{"formula": "FeAl", "sg": "P4/mmm", "xc": "r²SCAN", "ρ_calc [g/cm^3]": 5.46, "energy relative to the most stable decomposition products [meV atom⁻¹]": 47, "cohesive energy per atom [eV/atom]": 4.33, "N(E_F) [per eV per atom]": 0.50, "measured": "FeAl (Pm-3m): density = 5.56 g/cm³"}
{"formula": "cubic Laves phase TiCo₂", "xc": "r²SCAN", "rigidity modulus [GPa]": 80, "Young modulus [GPa]": 208}
{"formula": "BeCdGe₂As₄", "sg": "I-4", "xc": "r2SCANh", "E_form [eV/atom]": -0.2}
{"formula": "MnTiO₃", "sg": "R3c", "xc": "r2SCAN+DMFT at 600 K, paramagnetic", "largest DMFT instantaneous local moment m_inst along the spin quantisation axis [Bohr magnetons]": 4.84, "largest dynamically screened local magnetic moment along a single axis in the paramagnetic phase (DMFT) [Bohr magnetons]": 4.82}
{"formula": "LiGdCl₄", "sg": "I4₁/a", "xc": "r2SCAN+rVV10", "E_form [eV/atom]": -2.5}
{"formula": "TiRhAs", "sg": "Pnma", "xc": "r²SCAN", "bulk elastic modulus [GPa]": 194}
{"formula": "ReCoBe", "sg": "Imma", "case": "(2 1 1) surface plane", "xc": "r²SCAN", "electron work function [eV]": 4.5}
{"formula": "KMgP", "sg": "P6₃/mmc", "xc": "r²SCAN", "magnetization M [μB/atom]": 0.0}
{"formula": "MgTe₆O₁₃", "sg": "R-3", "xc": "r²SCAN", "rigidity modulus [GPa]": 35, "Young modulus [GPa]": 84}
{"formula": "V5Ge3B", "sg": "P63/mcm", "case": "no spin", "xc": "r²SCAN", "bulk elastic modulus [GPa]": 198}
{"formula": "ordered HgTe₀.₇₅Se₀.₂₅", "sg": "Pmn2₁", "xc": "r2SCAN+rVV10", "E_form [eV/atom]": -0.2}
{"formula": "Ti₅Ga₂C₃", "sg": "R-3m", "xc": "r²SCAN", "bulk elastic modulus [GPa]": 163}
{"formula": "B1 NbC", "xc": "r²SCAN", "rigidity modulus [GPa]": 214.7, "Young modulus [GPa]": 524, "measured": "shear modulus = 200 GPa (cubic, 293 K), Young's modulus = 580 GPa"}
{"formula": "LaAgO₂", "sg": "R-3m", "xc": "HSE", "calculated VBM–CBM gap [eV]": 4.2}
{"formula": "LiBeSb", "sg": "P63mc", "case": "(10-12) surface", "xc": "r²SCAN", "specific surface energy [J m-2]": 0.8}
{"formula": "CoCrO₄", "sg": "Cmcm", "case": "double counting: following, bands: r2scan, kelvin: 600", "xc": "r2SCAN+DMFT at 600 K, paramagnetic", "DMFT gap in the paramagnetic phase [eV]": 1.77, "largest dynamically screened local magnetic moment along a single axis in the paramagnetic phase (DMFT) [Bohr magnetons]": 2.78, "largest DMFT instantaneous local moment m_inst along the spin quantisation axis [Bohr magnetons]": 2.83}
{"formula": "NaSrTeF", "sg": "P4/nmm", "xc": "r2SCAN+rVV10", "ρ_calc [g/cm^3]": 4.38, "energy relative to the most stable decomposition products [meV atom⁻¹]": 53, "cohesive energy per atom [eV/atom]": 4.09}
{"formula": "NaPb₂S₃", "sg": "Immm", "case": "(1 0 5) surface plane", "xc": "r²SCAN", "electron work function [eV]": 5.0}
{"formula": "Ba₃Si₂As₄", "sg": "C2/c", "xc": "HSE06, with r2SCAN's spin-orbit correction", "calculated absorber band gap in the cell [eV]": 1.32}
{"formula": "MgSn2O5", "sg": "Cmcm", "xc": "HSE", "calculated min. direct gap [eV]": 3.84, "ρ_calc [g/cm^3]": 5.49, "energy relative to the most stable decomposition products [meV atom⁻¹]": 46}
{"formula": "pyrochlore Nd₂Zr₂O₇", "xc": "r²SCAN", "ρ_calc [g/cm^3]": 6.31, "energy relative to the most stable decomposition products [meV atom⁻¹]": -27, "measured": "density = 6270 kg/m³"}
{"formula": "V₃CAs", "sg": "Cmcm", "xc": "r²SCAN", "bulk elastic modulus [GPa]": 201}
{"formula": "Ba₂MnO₄", "sg": "I4/mmm", "xc": "spin-polarised G₀W₀@HSE06 (with PBEsol+U's spin-orbit coupling added)", "conduction-band-edge exchange splitting ΔE_ex (G₀W₀/HSE06 + SOC) [eV]": 0.00, "fundamental gap from one-shot GW on top of HSE06 including spin–orbit effects [eV]": 2.52, "separation between the CBM and the lowest empty d state in spin-orbit-corrected one-shot GW starting from HSE06 [eV]": 0.00}
{"formula": "Heusler Co₂TiSn", "sg": "Fm-3m", "xc": "r²SCAN", "largest atomic magnetic moment [Bohr magnetons]": 1.25, "μ_0M_s [T]": 0.42, "absolute spin polarisation at the Fermi level [%]": 100, "energy of the lowest non-ferromagnetic order relative to the ferromagnetic state [meV per magnetic atom]": 123, "measured": "ordered moment = 1.03 μB (for Co, Moment per Co), saturation moment per atom = 0.482 μB (L2_1)"}